| Crystal | Symmetry | Case | Method | Result | measured |
|---|---|---|---|---|---|
| HfVO4 | Cmmm | -0.5% uniaxial strain along [001] | PBE | magnetic moment 0.17 μB/atom | - |
| wurtzite mercury telluride | - | - | PET-MAD-S 1.6 (machine-learned potential) | bulk modulus 39 GPa | HgTe (F-43m): bulk modulus 42.3 GPa |